Calculated properties

| Crystal | Symmetry | Case | Functional | Remark | Result | observed |
|---|---|---|---|---|---|---|
| O3-NaVS2 | R-3m | - | PET-OMat-S (machine-learned potential) | not the ground state | lowest zone-center optical phonon frequency (negative if imaginary) 134.3 1/cm | - |
| CrNiAs | P-62m | -1.5% uniaxial strain along [11-20] | DFT (LDA) | - | mean transverse strain ε_trans 0.502 % | - |
| CsO | F-43m | at 1 GPa | PBE+D3(BJ) | - | density of electronic states g(E) within roughly 0.2 eV on either side of the Fermi level 3.295 states/eV per atom; mean Fermi speed 0.901 10⁵ m/s | - |
| NdNi2Ge2 | I4/mmm | - | DFT-PBE | - | mean atomic volume 17 A^3/atom | - |
| ordered W0.5Mo0.5S0.25Se1.75 | Pm | (001) in-plane biaxial strain of +3% | r²SCAN+rVV10 | - | electron effective mass m* 0.67 m₀ | - |
| ordered Mg0.5Zn0.5O | R3m | (10-10) biaxial strain, ε∥ = -2.25%, ε⊥ = 0 | HSE06@PBE | - | calculated Eg^dir 3.580 eV | Mg0.5Zn0.5O (alloy, P63mc): band gap = 4.5 eV (film) |
| wurtzite GaN | P63mc | - | GLLB-SC | - | calculated band gap Eg 2.9 eV | band gap = 3.4 eV (wurtzite, at Γ) |
| ordered Cd0.75Hg0.25S | Pm | - | DFT-PBEsol | - | crystallographic density Dx 5.561 g cm⁻³; nearest-neighbor distance averaged over all atoms 2.522 Å; lattice parameter a 6.728 Å; lattice parameter b 4.134 Å; cell length c 7.151 Å; β (conventional cell) 90.00 degrees | - |
| In6GaP5As2 | I4mm | (001) in-plane biaxial strain of +1.6% | WC | doubtful: the average over energy may be far from the value at the Fermi level itself, and can even change the other way | density of electronic states g(E) within roughly 0.4 eV on either side of the Fermi level 0.464 states/eV per atom | - |
| Cu2In3Sn | Amm2 | at 1.5 gigapascals | DFT (LDA) | - | density of electronic states g(E) within roughly 0.2 eV on either side of the Fermi level 0.356 states/eV per atom | - |
| ordered In0.5Ga0.5P | P3m1 | (0001) in-plane biaxial strain of +1.5% | DFT-PBE | - | electron effective mass m* 0.17 m₀ | In0.5Ga0.5P (alloy, F-43m): electron mass = 0.092 m_e (film, optically detected cyclotron resonance) |
| TiSi4C5 | R3m | - | MACE-MPA-0 (machine-learned potential) | - | Voigt–Reuss–Hill shear modulus 112.4 GPa; Hill Young's modulus EH 283.3 GPa; single-crystal elastic constant C11 379.2 GPa; single-crystal elastic constant C12 133.2 GPa; single-crystal elastic constant C13 95.04 GPa; single-crystal elastic constant C33 367.6 GPa | - |
| HfPtS4 | P2/m | - | PBE+D3(BJ) | - | electron effective mass m* 0.43 m₀ | - |
| Zr2PbSiO8 | I-4m2 | - | DFT-PBE | - | calculated Eg^dir 2.262 eV | - |
| Cu3Au-type HfIr3 | - | - | r²SCAN+rVV10 | - | B0 310 GPa | bulk modulus = 279 GPa (powder, high-pressure X-ray diffraction) |
| Ru5Pt3Ag2 | Cmmm | ε_[100] = -1.5%, uniaxial | DFT-PBE | - | longest Pt bond length in the first coordination shell 2.835 Å; mean transverse strain ε_trans 0.551 % | - |
| cubic SrTiO3 | Pm-3m | -4.5% biaxial strain in the (111) plane | DFT (r2SCAN) | - | harmonic mean of the directional hole effective masses 1.132 m₀; energy difference ΔE with respect to the unstrained lattice 64.59 meV per atom; average of the two in-plane principal stresses (tension taken as positive) -20.41 GPa | - |
| ordered Zr0.25Ti0.75O2 | P2/m | (100) in-plane biaxial strain of -3% | DFT-PBE | doubtful | electron effective mass m* 0.92 m₀ | - |
| ScGa3N4 | Pm-3m | +0.5% biaxial strain in the (110) plane | GFN1-xTB (tight binding) | - | mean atomic volume 10 A^3/atom | - |
| TiWMoAl | F-43m | - | SevenNet-l3i5 (machine-learned potential) | - | Voigt–Reuss–Hill shear modulus 43.11 GPa; Hill Young's modulus EH 120.1 GPa; single-crystal elastic constant C11 218.9 GPa; single-crystal elastic constant C12 172.4 GPa; single-crystal elastic constant C44 65.12 GPa; Poisson's ratio (Voigt–Reuss–Hill average) 0.393 | - |
| Na2LiSbO4 | P-6m2 | - | SevenNet-0 (machine-learned potential) | - | B0 54 GPa | - |
| barium titanate (BaTiO3) | Amm2 | (001) in-plane biaxial strain of +1% | DFT-PBEsol | - | longest Ba bond length in the first coordination shell 2.903 Å; (001) out-of-plane strain -0.489 % | - |
| yttrium oxytelluride (Y2O2Te) | I4/mmm | (001) biaxial strain, ε∥ = +2%, ε⊥ = 0 | CHGNet 0.3.0+D3(BJ) (machine-learned potential) | - | energy difference ΔE with respect to the unstrained lattice 10.10 meV per atom; average of the two in-plane principal stresses (tension taken as positive) 4.054 GPa | - |
| InGa3N4 | P3m1 | +1% biaxial strain in the (0001) plane | DFT-PBEsol | - | energy difference ΔE with respect to the unstrained lattice 2.531 meV per atom; average of the two in-plane principal stresses (tension taken as positive) 3.404 GPa | - |
| ordered In0.5Al0.5P0.5As0.5 | P3m1 | (0001) biaxial strain, ε∥ = -2.4%, ε⊥ = 0 | DFT-PBE | without LO-TO splitting | highest Γ-point phonon frequency 396 1/cm | - |
| ordered MoSe1.5Te0.5 | P3m1 | (0001) biaxial strain, ε∥ = +1.5%, ε⊥ = 0 | DFT (LDA) | - | calculated band gap Eg 0.5 eV | MoSe1.5Te0.5 (alloy, P63/mmc): optical gap = 1.42 eV (1 layer, photoluminescence peak) |
| In2GaP2As | Imm2 | - | PET-OMAD-S (machine-learned potential) | - | mean atomic volume 24 A^3/atom | - |
| zinc-blende InP | F-43m | -2% uniaxial strain along [110] | PET-OMat-S (machine-learned potential) | - | mean atomic volume 26 A^3/atom | unstrained InP (F-43m): volume = 25.41 Å³/atom (diffraction) |
| ordered Mg0.5Cd0.5S0.25Se0.25Te0.5 | Pmm2 | (001) in-plane biaxial strain of -1% | DFT-PBEsol | - | electron effective mass m* 0.14 m₀ | - |
| ordered Hf0.5Ti0.5O2 | Pmmm | - | DFT-PBE | - | mean atomic volume 12 A^3/atom | - |
| Co2NiSi6 | Fmmm | - | DFT (r2SCAN) | - | density of electronic states g(E) within roughly 0.4 eV on either side of the Fermi level 0.247 states/eV per atom | - |
| yttrium niobate (YNbO4) | Cmmm | at 7.5 gigapascals | DFT-PBE | - | lattice parameter a 6.844 Å; lattice parameter b 7.019 Å; cell length c 3.208 Å; crystallographic density Dx 5.296 g cm⁻³; nearest-neighbor distance averaged over all atoms 2.009 Å | YNbO4 (C2/c) at ambient pressure: density = 5.52 g/cm³ |